First-principles data

ordered Ge0.5Si2.5N4 (I-4, #82), +2% equibiaxial strain in (110); DFT-r2SCAN; average in-plane stress (tensile positive): 10.78 GPa
GeSe, free-standing 2D crystal, strained +2% along both in-plane axes; DFT-PBEsol; ionization potential (IP): 4.62 eV
KScZr2O6 (Pmm2, #25); SCAN; hole effective mass mh* harmonically averaged over directions: 1.916 m₀
NaGaSe2 (I4/mcm, #140); GW (G0W0 from PBE); calculated Eg (direct): 2.877 eV
LiScFe2O4 (P4/mmm, #123); DFT-PBE; enthalpy of formation: -1.83 eV/atom
MgCdZn2S4 (P3m1), -1.5% uniaxial strain along [11-20]; SevenNet-l3i5 (machine-learned potential); elastic strain energy: 0.958 meV per atom; uniaxial stress (tension positive): -0.919 GPa
Ru3Si (Fm-3m, #225), at the lattice parameters of Fe3Si; LDA (VWN); mean density of states in a window of roughly ±0.2 eV centred on EF: 1.292 states/eV per atom; average electron speed at the Fermi level: 2.637 10⁵ m/s
Zn4SSe3 (R3m); DFT-PBEsol; enthalpy of formation: -0.70 eV/atom
ordered PbS0.5Te0.5 (C2/m, #12), under uniaxial strain of +1.5% in the [001] direction; DFT-PBEsol; cell volume per atom: 29.6 Å3/atom
ordered ZrSnS2.5Se1.5 (Pm, #6); DFT (LDA); calculated band gap Eg: 0.00 eV
FeNbO4 (Cmmm), spins alternating (001) planes; DFT-PBEsol; largest on-site spin moment: 3.817 μ_B; energy difference E − E(FM start): -103.8 meV per Fe atom
anatase TiO2 (I41/amd, #141), -1% equibiaxial strain in (001); PBEsol+D3(BJ); frequency of the lowest Γ-point optical mode (negative values denote imaginary frequencies): 149.8 cm^-1; ⟨ε∞⟩: 6.609; directionally averaged long-wavelength refractive index: 2.571; ne − no: -0.126; vs measured: unstrained TiO2 (anatase, I41/amd): electronic permittivity 6.25 (single crystal, from square of refractive index), refractive index 2.554 (at 589 nm), size of the birefringence 0.073 (at 589 nm, uniaxial negative)
NbMoN2 (P63/mmc, #194), -1.5% equibiaxial strain in (0001); DFT-PBE; out-of-plane strain normal to (0001): 0.674 %
CuAu-ordered Ga0.5Al0.5As, under uniaxial strain of +1% in the [001] direction; GFN1-xTB (tight binding) (remark: without LO-TO splitting); maximum zone-center phonon frequency (no LO-TO splitting): 328 cm^-1
RuAg (P4/mmm); DFT-PBEsol; frequency of the lowest Γ-point optical mode (negative values denote imaginary frequencies): 130.2 cm^-1
MnFe2Pt3Ni6 (Pmm2), +2.4% biaxial strain in the (100) plane; DFT-PBEsol; magnetic moment per atom: 1.20 μB per atom
Hf6NiSb2 (P-62m, #189), +1% equibiaxial strain in (0001); DFT-PBEsol; mean density of states in a window of roughly ±0.2 eV centred on EF: 0.553 states/eV per atom; elastic strain energy: 2.901 meV per atom; average in-plane stress (tensile positive): 2.421 GPa
TiGe2O6 (C222), on the lattice of SnGe2O6; DFT-PBEsol; calculated Eg (direct): 3.869 eV
B4N3Sb (Imm2); PBE+D3(BJ); enthalpy of formation: 0.12 eV/atom
HfSiO4 (F-43m, #216); DFT-r2SCAN; calculated band gap Eg: 5.36 eV; vs measured: HfSiO4 (amorphous): band gap 6.0 eV
ordered Zr0.5Hf0.5O2 (P2/c, #13); DFT-PBE; electron effective mass: 0.64 m₀
ordered GeSe0.5Te0.5, free-standing 2D crystal; r2SCAN+rVV10; hole effective mass mh* harmonically averaged over directions: 0.141 m₀
Ta2S5 (Cmmm), at 4.5 GPa; DFT-r2SCAN; mean density of states in a window of roughly ±0.2 eV centred on EF: 0.464 states/eV per atom
Bi3SbTe6 (R3m, #160); GFN1-xTB (tight binding); cell volume per atom: 30.2 Å3/atom
LiGaSe2 (R3m, #160), [1-100]–[0001] shear strain: +3.6%; PET-OMAD-S (machine-learned potential); elastic strain energy: 0.944 meV per atom; shear stress: 0.334 GPa
CsSnI2Br perovskite (P4/mmm, #123); PET-MAD-S 1.6 (machine-learned potential); frequency of the lowest Γ-point optical mode (negative values denote imaginary frequencies): 11.49 cm^-1
TiV2NbO8 (Cmm2), +1.5% shear strain between [001] and [100]; DFT-PBE; magnetic moment per atom: 0.25 μB per atom
ordered Ga0.5Al0.5As0.75Sb0.25 (Pm, #6); DFT (LDA) (remark: doubtful); hole effective mass mh* harmonically averaged over directions: 0.300 m₀
Li3Cu5 (P3m1, #156); DFT-PBEsol; calculated band gap Eg: 0.00 eV
GdPtTl (Pnma); PBE+U; largest on-site spin moment: 6.940 μ_B
Mg2NF (P-3m1, #164); DFT-PBE; cell volume per atom: 12.0 Å3/atom; vs measured: Mg2NF (I41/amd): volume 11.00 Å³/atom (diffraction)
B2 BePd (Pm-3m); WC (remark: doubtful); mean density of states in a window of roughly ±0.4 eV centred on EF: 0.338 states/eV per atom